Calculated properties

Zn$_2$SnSiO$_6$ (R3)
functional: PBE
calculated minimum vertical band gap: 2.111 eV

14H-SiC, at p = 2.5 GPa
functional: PBE0@PBE
calculated minimum vertical band gap: 4.621 eV
observed: SiC (cubic, F-43m) at ambient pressure: smallest direct gap = 6.0 eV (300 K)

ordered In$_{0.5}$Ga$_{0.5}$S (R3m), cell parameters taken from InGaSe$_2$
functional: HSE06@PBE
calculated minimum vertical band gap: 1.079 eV

indium aluminum oxide InAlO$_3$ (R3m)
functional: GW (G₀W₀@PBE)
calculated minimum vertical band gap: 4.176 eV

NaNCO (R3m), uniaxial [0001] strain of +2.4%, laterally clamped
functional: LDA
calculated minimum vertical band gap: 4.448 eV

HfSi$_7$C$_8$ (P3m1)
functional: HSE06@PBE
calculated minimum vertical band gap: 2.223 eV

HfSnS$_3$O (Cm)
functional: GLLB-SC
calculated minimum vertical band gap: 1.487 eV

gallium aluminum arsenide GaAl$_2$As$_3$ (P3m1), (0001) in-plane biaxial strain of -1.2%
functional: HSE06
calculated minimum vertical band gap: 2.112 eV

ZnCdSSe (Pm), uniaxial [010] strain of +2%, laterally clamped
functional: revPBE+D3(BJ)
calculated minimum vertical band gap: 1.023 eV
observed: Cd0.5Zn0.5S0.5Se0.5 (wurtzite, P63mc): band gap = 2.43 eV (film, 300 K, optical transmission)

CSiO$_4$ (I4$_1$md), uniaxial [110] strain of +2.4%, laterally clamped
functional: HSE06@PBE
calculated minimum vertical band gap: 6.741 eV

AlB$_2$N$_3$ (Fmm2), at p = 0.5 GPa
functional: PBE
calculated minimum vertical band gap: 2.338 eV

SnSeS (P1)
functional: PBE+D3(BJ)
calculated minimum vertical band gap: 0.959 eV